DFT results

formula  space group  case  functional  result  experiment
La3GdO4Cl4  Pmm2  -  DFT-r2SCAN  shear modulus 37 GPa; Young's modulus 95 GPa  -
LaY2Ge6  P-4m2  compare: mixture  RPBE against the same mixture  energy in RPBE above the mixture of its competing phases 33 meV per atom  -
Tb6OsIr  P21/m  -  DFT-PBEsol  density 10.76 g/cm³; states at Fermi level 1.02 per eV per atom  -
cubic Cs2AgBiCl6  -  -  HSEsol  calculated band gap 2.67 eV  band gap = 2.77 eV (cubic double perovskite, powder, optical absorption)
Rb3BiO4  P-42_1c  -  DFT-PBE  net moment 0.00 μB per atom  -
Ta2Si  I4/mcm  -  DFT-r2SCAN  volume 16.0 Å³ per atom  -
Pt3Be2Te2  R-3m  -  rev-vdW-DF2  density 11.84 g/cm³; energy above competing phases 150 meV/atom; states at Fermi level 0.48 per eV per atom  -
CoOF  P3m1  -  r²SCAN+rVV10  net moment 0.00 μB per atom  -
Ba2LuTaO6  I4/mmm  -  DFT-r2SCAN  net moment 0.00 μB per atom  -
Mg3BN3  P6_3/m  compare: mixture  BEEF-vdW against the same mixture  energy in BEEF-vdW above the mixture of its competing phases 56 meV per atom  -
KSbB2O6  Cc  -  DD-r²SCANH with spin-orbit coupling  excess of the least direct gap over the band gap by DD-r2SCANH 0.30 eV  -
CaEu3MgTe5  R3m  -  r²SCAN+U, with Eu²⁺ and U = 5 eV  position of the lowest empty 4f level by r2SCAN+U 9.3 eV; position of the highest filled 4f level by r2SCAN+U -0.9 eV  -
Ni2SbP3  Pc  -  DFT-HSE06  calculated least direct gap 1.18 eV  -
Ac2ZrS5  Pbam  -  DFT-r2SCAN  volume 24.5 Å³ per atom  -
CoTl8O  R-3m  -  DFT-r2SCAN  volume 25.8 Å³ per atom  -
HS2O4Cl3  P-1  -  r²SCAN+rVV10  density 2.23 g/cm³; energy above competing phases 123 meV/atom; cohesive energy 3.19 eV/atom  -
Ca2NiN2  I4/mmm  -  r²SCAN+rVV10  energy of formation -0.89 eV per atom  -
ScAl3N4  Pm  -  DFT-HSE06  calculated band gap 4.94 eV  -
InAlTeO6  P2  -  DFT-r2SCAN  density 6.15 g/cm³; cohesive energy 4.72 eV/atom  -
YCoNi4Si3  Cmcm  -  DFT-r2SCAN  energy of formation -0.63 eV per atom  -
RbAlI4  P4_2/nmc  -  optB86b-vdW  density 3.59 g/cm³; energy above competing phases 49 meV/atom  -
monoclinic BiMnO3  C2/c  transition: Curie  r²SCAN+U fit to orders, Monte Carlo  Curie temperature by the fit to orders 274 K  Curie temperature = 100 K (roughly, by magnetometry, on a single crystal)
MnB2O4  I-4  -  PET-OMat, quasi-harmonic to first order, on a structure that the potential relaxed and DFT didn't  mean linear thermal expansion at 300 K by a learned potential 6.1 10⁻⁶/K; mean linear thermal expansion from 300 to 1000 K by a learned potential 8.5 10⁻⁶/K; mean Grüneisen parameter at 300 K by a learned potential 1.13; thermal pressure coefficient at 300 K by a learned potential 2.96 MPa/K; thermal expansion along a at 300 K by a learned potential 3.4 10⁻⁶/K; thermal expansion along b at 300 K by a learned potential 3.4 10⁻⁶/K  -
CsYMgTe2Se  Cmcm  -  DFT-HSE06  calculated least direct gap 2.59 eV  -